Within PBE+U, ZrTiO4 (I-4m2) is found to have an average volume per atom of 13.3 Å³ per atom.
hexagonal NbVCP (#187) (under biaxial strain of -2.4% in the (101̄0) plane, other dimensions fixed) was studied in DFT-PBEsol, where its DOS near EF (about ±0.2 eV) equals 0.360 states/eV per atom, its strain energy per atom equals 26.94 meV atom⁻¹ and its average in-plane normal stress (+ tensile, − compressive) equals -15.63 GPa.
Within DFT-r2SCAN, monoclinic GaIn₃Cu₄O₈ (#10) (+3% uniaxial strain parallel to [100]) is found to have a me* of 0.49 m0.
tetragonal Ti₂AgLaO₆ (#123) ((001) in-plane biaxial strain of +1.2%) was studied in DFT-PBE, where its strain along the (001) plane normal equals -1.006 %.
Sr2OCl2 (Cmmm) (at 3 GPa) was studied in DFT-PBE, where its me* equals 0.63 m0.
monoclinic TiSiC₂ (#8) was studied in LAK (remark: doubtful: it includes the strain energy of another functional's geometry), where its heat of formation equals -0.17 eV atom⁻¹.
Within DFT-PBEsol, KPbIClBr (Pmmm) is found to have a heat of formation of -1.26 eV atom⁻¹.
Within DFT (LDA), a 2D sheet of SnO is found to have a theoretical energy gap of 2.96 eV.
Within DFT-PBE, hexagonal CoTe (#194) (1 GPa) is found to have a DOS near EF (about ±0.2 eV) of 0.789 states/eV per atom and a mean Fermi velocity ⟨vF⟩ of 3.710 10⁵ m/s.
Within PET-OMAD-S (machine-learned potential), ε-MoO₃ (remark: doubtful: it includes the strain energy of another functional's geometry) is found to have an energy relative to the P21/c phase of 42.86 meV atom⁻¹.
Within DFT-PBEsol, monoclinic PdCo₂Fe (#12) is found to have an average volume per atom of 12.0 Å³ per atom.
Within DFT-PBEsol, orthorhombic TiNiSi (Pnma) (-1% biaxial strain in the (001) plane) is found to have a DOS near EF (about ±0.4 eV) of 0.514 states/eV per atom, a strain energy per atom of 2.858 meV atom⁻¹ and an average in-plane normal stress (+ tensile, − compressive) of -3.611 GPa.
MoWO6 (P4/mmm) (+0.5% biaxial strain in the (001) plane) was studied in DFT-PBEsol, where its strain energy per atom equals 1.470 meV atom⁻¹ and its average in-plane normal stress (+ tensile, − compressive) equals 3.294 GPa.
tetragonal W₂CaBaO₈ (#82) (10 GPa) was studied in DFT-r2SCAN, where its me* equals 2.15 m0.
orthorhombic Co₂MnWP₂ (#31) ((100) in-plane biaxial strain of +3%) was studied in DFT-PBEsol, where its net spin moment equals 0.60 μB/atom.
A 2D sheet of LaNdCl₄ was studied in DFT-PBEsol, where its DOS near EF (about ±0.2 eV) equals 0.950 states/eV per atom, its spin polarization near EF equals 77.94 % and its largest atomic spin magnetic moment equals 3.415 μ_B.
Within DFT-r2SCAN, tetragonal Mg₂Sr (#139) (remark: doubtful: it includes the strain energy of another functional's geometry) is found to have an energy relative to the P63/mmc phase of 96.84 meV atom⁻¹.
monoclinic ScLiN₂Br₂ (#14) (keeping the LiScN₂Cl₂ lattice) was studied in DFT-PBE, where its DOS near EF (about ±0.4 eV) equals 0.361 states/eV per atom.
Within DFT (LDA), tetragonal ZnCs₃Br₅ (#140) (remark: doubtful) is found to have a directionally averaged hole effective mass (harmonic mean) of 1.639 m0.
cubic ZrHfCa₂O₆ (#225) was studied in MACE-MPA-0 (machine-learned potential), where its heat of formation equals -3.32 eV atom⁻¹.
Within DFT (LDA), trigonal Hf₂Se₃Te (#156) (keeping the Pt₂Se₃Te lattice) is found to have a DOS near EF (about ±0.2 eV) of 0.256 states/eV per atom.
Within DFT-PBEsol, GaAl2BN4 (Pmm2) is found to have a vL (polycrystal) of 9.879 km s⁻¹, a transverse acoustic velocity vT in polycrystalline form of 5.698 km s⁻¹ and a Debye temperature from elastic constants of 891.6 K.
tetragonal Co₆MoTa (#123) (10 GPa) was studied in DFT-PBEsol, where its DOS near EF (about ±0.2 eV) equals 0.891 states/eV per atom.
TiMoAl2 (Pmmm) was studied in DFT-PBE, where its DOS near EF (about ±0.2 eV) equals 0.569 states/eV per atom and its mean Fermi velocity ⟨vF⟩ equals 3.940 10⁵ m/s.
Within DFT-r2SCAN, GaB4N5 (R3m) is found to have a me* of 0.49 m0.
monoclinic Mo₄Se₃S₅ (#8) (under biaxial strain of -3.6% in the (100) plane, other dimensions fixed) was studied in r²SCAN+D3(BJ), where its mean NN distance equals 2.405 Å, its shortest center-to-vertex distance in the Mo coordination polyhedron equals 2.368 Å and its first-shell Mo bond distance (max.) equals 2.507 Å.
rhombohedral AlInCdO₄ (#160) (uniaxial [0001] strain of +2%, laterally clamped) was studied in DFT-PBE (remark: doubtful: the differences between the cells may be largely numerical noise or rounding), where its directionally averaged hole effective mass (harmonic mean) equals 2.855 m0.
Within DFT (LDA), tetragonal PbSe (#139) is found to have an average volume per atom of 27.1 Å³ per atom. In the lab, PbSe (Fm-3m) shows a volume of 28.45 Å³/atom (120 K, diffraction).
Within WC, cubic SnZrMg₄O₈ (#216) (remark: doubtful: it includes the strain energy of another functional's geometry) is found to have a heat of formation of -2.68 eV atom⁻¹.
Cr3Si-type PtTi₃ (+3% uniaxial strain parallel to [111]) was studied in DFT (LDA), where its DOS near EF (about ±0.2 eV) equals 1.254 states/eV per atom.
Within DFT-PBEsol, SnGeTi4O12 (C2) (remark: doubtful) is found to have a me* of 1.89 m0.
A sheet of MoS2 (+3% uniaxial strain along a shortest lattice vector) was studied in DFT-PBEsol, where its directionally averaged hole effective mass (harmonic mean) equals 2.204 m0, its strain energy per atom equals 10.11 meV atom⁻¹ and its in-plane uniaxial stress (+ tensile, − compressive) equals 3.631 N/m.